First-principles data

Mo2Cr3C2 (C2/m), +2.4% uniaxial strain along [100], other dimensions held by AM05 -> theoretical Eg 0.00 eV
orthorhombic NbCo (No. 51) by DFT-r2SCAN -> density of states within about 0.2 eV of the Fermi energy 0.948 states/eV per atom, Fermi velocity averaged over the Fermi surface 3.383 10⁵ m/s
ReW3S7Te (P3m1) by SCAN+rVV10 -> heat of formation -0.61 eV per atom
tetragonal Ag₃NbO₄ (No. 121) by DFT-HSE06 -> electron band mass 0.59 m0
Hf2Ir2Co2InAl (P-4m2) by DFT (LDA) -> density of states within about 0.2 eV of the Fermi energy 0.626 states/eV per atom, spin polarisation of the electronic states near the Fermi level -3.59 %, largest local spin magnetic moment μ_spin 0.660 μB
rhombohedral Sc₂NAs (No. 166) by DFT-HSE06 (remark: doubtful: it includes the strain energy of another functional's geometry) -> heat of formation -1.60 eV per atom
YGe (P63/mmc), started as wurtzite by optB88-vdW -> density of states within about 0.2 eV of the Fermi energy 1.238 states/eV per atom, Fermi velocity averaged over the Fermi surface 2.731 10⁵ m/s, relative energy E_rel (reference: Cmcm structure) 525.1 meV atom⁻¹
tetragonal NaGaTe₂ (No. 115), +1% (001) biaxial strain by PET-OMat-S (machine-learned potential) -> total energy per atom referenced to zero strain 0.943 meV atom⁻¹, half-trace of the in-plane stress tensor (compression negative) 0.418 GPa
tetragonal CaTiO₃ (No. 127) by DFT-PBEsol -> hole effective mass mh* harmonically averaged over directions 1.103 m0, median optical transition energy E_med 5.532 eV
orthorhombic Ni₂AgIr₄ (No. 44) by PET-OMat-S (machine-learned potential) -> bulk elastic modulus 220 GPa
cubic VRuFeIn (No. 216) by HSE12s -> longitudinal sound speed in the polycrystalline material 6.122 km s⁻¹, transverse sound velocity vt of the polycrystalline aggregate 3.401 km s⁻¹, θD^el 468.8 K
orthorhombic MgHfTiO₅ (No. 36), +2.4% (001) biaxial strain by DFT-PBEsol (remark: doubtful) -> electron band mass 2.95 m0
monoclinic HfZr₃Ni₂Ge₂Si₂ (No. 8), at p = 2.5 GPa by DFT-PBEsol -> density of states within about 0.2 eV of the Fermi energy 0.569 states/eV per atom
orthorhombic CoPd (No. 51), +1.5% (001) biaxial strain by DFT-PBEsol -> first-shell Co bond distance (max.) 2.676 Å, (001) out-of-plane strain -1.323 %
triclinic Sb₆SeS₅ (No. 1) by rev-vdW-DF2 -> V/N 26.8 Å³ per atom
orthorhombic NbW₂Pt₂Al₄ (No. 21) by DFT-HSE06 -> minimum optical phonon frequency ω_min at the Γ point (imaginary modes negative) -75.44 cm-1
rhombohedral LaCuO₃ (No. 167), -1% strain applied along the [112̄0] axis by DFT-r2SCAN -> V/N 11.4 Å³ per atom [observed: unstrained LaCuO3 (R-3c): volume = 11.54 Å³/atom (diffraction)]
orthorhombic Zn₂Hg₂SSe₂Te (No. 38) by MACE-MPA-0 (machine-learned potential) -> heat of formation -0.39 eV per atom
HfSnPt2Se8 (P2/m), +0.75% biaxial strain in the (001) plane by r²SCAN+rVV10 -> lattice parameter a 6.438 Å, lattice constant b 3.791 Å, length of lattice vector c 11.78 Å, theoretical density 7.618 g cm⁻³, mean nearest-neighbour distance 2.565 Å, smallest first-neighbour distance of tin 2.659 Å
LiBiO2 (P4/nmm) by rev-vdW-DF2 -> heat of formation -1.61 eV per atom
rhombohedral Mn₂SSe₂ (No. 166) by r²SCAN-L -> net magnetization 1.55 Bohr magnetons per atom
monoclinic In₃Al₂As₅ (No. 12), lattice fixed to that of In₃Al₂P₅ by DFT-PBEsol -> density of states within about 0.2 eV of the Fermi energy 0.413 states/eV per atom
orthorhombic C₄H₁₆Cl₆N₂Pt (No. 71), -2.4% strain applied along the [100] axis by r²SCAN+D3(BJ) -> total energy per atom referenced to zero strain 0.514 meV atom⁻¹, tension-positive uniaxial stress -0.547 GPa
orthorhombic CSe₂ (No. 60) by rVV10 -> heat of formation 0.67 eV per atom